Computed values

rhombohedral Sb by PET-OMat-S (machine-learned potential) => lowest q = 0 optical phonon frequency ν_opt (minus sign if imaginary) 116.5 cm-1
Cl4 In1 Na1 (#166), pressurized to 3 GPa by DFT-PBEsol => dilatation ΔV/V -7.335 %
Mo1 N2 Ti3 (#44), uniaxial strain ε = -0.75% along [010] by DFT-r2SCAN => density of states N(E) averaged over approximately EF ± 0.2 eV 0.643 states/eV per atom
As1 B3 Ga3 N5 (#8), uniaxial strain ε = +2.4% along [100] by PBE+D3(BJ) => calculated band gap 0.50 eV
Pd1 Sn1 Th1 (#216) by SCAN => hole effective mass (harmonic mean over directions) 0.269 m0
C1 O2 (#227) by PBEsol+D3(BJ) => calculated min. direct gap 3.991 eV
S2 W1 (#194), +2.4% (0001) biaxial strain by PET-OMat-S+D3(BJ) (machine-learned potential) (remark: without LO-TO splitting) => maximum zone-center phonon frequency (no LO-TO splitting) 428 cm-1; vs experiment: unstrained S2 W1 (P63/mmc): highest zone-centre phonon = 438.3 cm⁻¹ (powder, 300 K, infrared reflectance)
SnZnO2 (P4mm), at 3 GPa by optB88-vdW+U => average electron effective mass 0.44 m0
Al1 In1 Sb2 (#8), +1.5% biaxial strain parallel to (010), zero out-of-plane strain by DFT-PBEsol => ⟨dNN⟩ 2.733 Å, shortest Al nearest-neighbour distance 2.675 Å, maximum first-shell bond length around aluminum 2.730 Å
Co1 F1 P1 Sn1 (#123) by DFT-PBEsol => net magnetization 0.49 μB per atom
Al1 Ga2 N3 (#156), pressurized to 9 GPa by DFT-PBEsol => V/N 10.6 Å^3/atom
As1 Cl1 Mg2 (#160), +3% (0001) biaxial strain by DFT-PBEsol => strain perpendicular to the (0001) plane -4.954 %